Calculated properties

Ti3FeAl3Si2 (P-62m, #189), vanadium replacing Ti, 16.7% V | r2SCAN | a-axis lattice constant: 6.394 Å | unit-cell parameter c: 3.663 Å | average nearest-neighbor distance at the 11-coordinate dopant site: 2.746 Å | ΔV_atom/V_atom: -1.828 %
CaZn3F8 (Cm) | r2SCAN | a-axis lattice constant: 12.44 Å | cell parameter along the b axis: 3.899 Å | unit-cell parameter c: 6.498 Å
B2 PdIn, W replacing In, 1 in 16 | r2SCAN | a-axis lattice constant: 3.263 Å | average nearest-neighbor distance at the 8-coordinate dopant site: 2.726 Å | ΔV_atom/V_atom: -0.337 %
magnesium oxide (Fm-3m, #225), Ca replacing Mg, 1 in 27 | HSE06 | a-axis lattice constant: 4.227 Å | average nearest-neighbor distance at the 6-coordinate dopant site: 2.219 Å | ΔV_atom/V_atom: 1.965 %
Hf3Rh2Al3 (P-62m, #189), Ge replacing Al, 1 in 9 | r2SCAN | a-axis lattice constant: 7.114 Å | unit-cell parameter c: 3.272 Å | average nearest-neighbor distance at the 12-coordinate dopant site: 3.014 Å | ΔV_atom/V_atom: -0.317 %
wurtzite-derived Zn3MoN4 | r2SCAN | a-axis lattice constant: 6.499 Å | cell parameter along the b axis: 5.622 Å | unit-cell parameter c: 5.296 Å; vs measured: a = 6.549, b = 5.673, c = 5.311 Å (295 K, diffraction, on the paper's own axes)
SrPdGe3 (I4mm) | r2SCAN | a-axis lattice constant: 4.497 Å | unit-cell parameter c: 10.22 Å; vs measured: a = 4.468 Å (X-ray powder diffraction)
ZrPtS3Te (P3m1) | r2SCAN+rVV10 | a-axis lattice constant: 3.721 Å | unit-cell parameter c: 11.50 Å
Ir4Rh (R-3m, #166) | r2SCAN | a-axis lattice constant: 2.712 Å | unit-cell parameter c: 33.21 Å
Ag7Al (Pmmm, #47), Pb replacing Ag (site 3 of 4), 1 in 28 | r2SCAN | a-axis lattice constant: 2.921 Å | cell parameter along the b axis: 5.823 Å | unit-cell parameter c: 8.162 Å | average nearest-neighbor distance at the 12-coordinate dopant site: 2.986 Å | ΔV_atom/V_atom: 2.037 %
BeSiSb2 (I-42d, #122) | HSE06 | a-axis lattice constant: 5.795 Å | unit-cell parameter c: 11.59 Å
NaCl-type plutonium monosulfide, P replacing S, 1 in 16 | PBEsol | a-axis lattice constant: 5.514 Å | average nearest-neighbor distance at the 6-coordinate dopant site: 2.761 Å | ΔV_atom/V_atom: 0.400 %
CuInTe2 (I-42d) | r2SCAN | a-axis lattice constant: 6.237 Å | unit-cell parameter c: 12.46 Å; vs measured: a = 6.179, c = 12.365 Å (chalcopyrite, 298 K)
PdPbF6 (R-3m, #166) | HSE06 | a-axis lattice constant: 7.362 Å | unit-cell parameter c: 7.022 Å | ρ_calc: 6.464 g/cm³ | ⟨d_NN⟩: 2.007 Å | shortest interatomic distance d_min: 1.899 Å
LaBiO4 (P21/c, #14), F replacing O (site 4 of 4), 1 in 16 | r2SCAN | a-axis lattice constant: 8.000 Å | cell parameter along the b axis: 5.747 Å | unit-cell parameter c: 8.019 Å | average nearest-neighbor distance at the 2-coordinate dopant site: 2.327 Å | ΔV_atom/V_atom: 1.920 %
Sc2Ni12P7 (P-6, #174), Hf replacing Sc (15-fold site), 1 in 4 | r2SCAN | a-axis lattice constant: 8.921 Å | unit-cell parameter c: 3.571 Å | average nearest-neighbor distance at the 15-coordinate dopant site: 2.866 Å | ΔV_atom/V_atom: -0.077 %
Sc2TaNbO8 (P2, #3) | PBEsol | a-axis lattice constant: 4.808 Å | cell parameter along the b axis: 5.673 Å | unit-cell parameter c: 5.090 Å | ρ_calc: 5.883 g/cm³ | ⟨d_NN⟩: 1.948 Å | conventional unit-cell parameter β: 91.31 deg
MoPt4 (C2/m, #12), Zn replacing Pt, 1 in 24 | r2SCAN | a-axis lattice constant: 8.805 Å | cell parameter along the b axis: 3.900 Å | unit-cell parameter c: 6.221 Å | average nearest-neighbor distance at the 12-coordinate dopant site: 2.771 Å | ΔV_atom/V_atom: -0.222 %
Hf3AlN (Cmcm, #63) | r2SCAN | a-axis lattice constant: 3.307 Å | cell parameter along the b axis: 11.35 Å | unit-cell parameter c: 8.852 Å
Ta3AlC2 MAX phase, Zr replacing Ta (3-fold site), 1 in 24 | r2SCAN | a-axis lattice constant: 3.098 Å | unit-cell parameter c: 19.20 Å | average nearest-neighbor distance at the 3-coordinate dopant site: 2.257 Å | ΔV_atom/V_atom: 0.713 %
SnSi5C2Ge4 (P1) | PBEsol | a-axis lattice constant: 3.494 Å | cell parameter along the b axis: 5.876 Å | unit-cell parameter c: 10.43 Å
VNi7 (Fm-3m, #225) | r2SCAN (remark: doubtful) | a-axis lattice constant: 7.000 Å
delafossite cuprous ferrite | r2SCAN | a-axis lattice constant: 3.018 Å | unit-cell parameter c: 17.25 Å; vs measured: a = 3.04, c = 17.12 Å (F5_1 type)
chalcopyrite zinc silicon arsenide (I-42d, #122) | r2SCAN | a-axis lattice constant: 5.613 Å | unit-cell parameter c: 10.91 Å; vs measured: a = 5.61, c = 10.88 Å (chalcopyrite, 298 K)
Sr3MgP (Pm-3m, #221), Sb replacing P, 1 in 8 | r2SCAN | a-axis lattice constant: 5.969 Å | average nearest-neighbor distance at the 6-coordinate dopant site: 3.102 Å | ΔV_atom/V_atom: 2.535 %
A15 Ti3Ir, Nb replacing Ti, 1 in 24 | r2SCAN | a-axis lattice constant: 5.003 Å | average nearest-neighbor distance at the 14-coordinate dopant site: 2.929 Å | ΔV_atom/V_atom: 0.438 %
Ti2CrZn (P4/mmm, #123), Ta replacing Ti, 1 in 16 | r2SCAN | a-axis lattice constant: 3.093 Å | unit-cell parameter c: 6.128 Å | average nearest-neighbor distance at the 14-coordinate dopant site: 2.857 Å | ΔV_atom/V_atom: 0.255 %
Au3CuIn2 (P4mm, #99), Pb replacing In (next to 6 Au and 4 Cu), 1 in 8 | r2SCAN | a-axis lattice constant: 3.650 Å | unit-cell parameter c: 8.412 Å | average nearest-neighbor distance at the 10-coordinate dopant site: 2.962 Å | ΔV_atom/V_atom: 1.797 %
brownmillerite-type dicalcium aluminate, Pd replacing Ca, 25% Pd | HSE06 | a-axis lattice constant: 14.06 Å | cell parameter along the b axis: 5.435 Å | unit-cell parameter c: 5.275 Å | average nearest-neighbor distance at the 7-coordinate dopant site: 2.385 Å | ΔV_atom/V_atom: -0.739 %
BaPd4Ge4 (I4/m, #87) | r2SCAN | a-axis lattice constant: 8.656 Å | unit-cell parameter c: 4.809 Å | ρ_calc: 7.868 g/cm³ | ⟨d_NN⟩: 2.603 Å | shortest interatomic distance d_min: 2.503 Å
spinel CuInSnS4 (Imma, #74), Zn replacing In, 1 in 4 | r2SCAN | a-axis lattice constant: 7.334 Å | cell parameter along the b axis: 7.439 Å | unit-cell parameter c: 10.48 Å | average nearest-neighbor distance at the 6-coordinate dopant site: 2.527 Å | ΔV_atom/V_atom: -1.843 %
Ta3TiVC5 (I4mm) | r2SCAN | a-axis lattice constant: 3.107 Å | unit-cell parameter c: 21.90 Å | ρ_calc: 11.02 g/cm³ | ⟨d_NN⟩: 2.156 Å | shortest interatomic distance d_min: 2.120 Å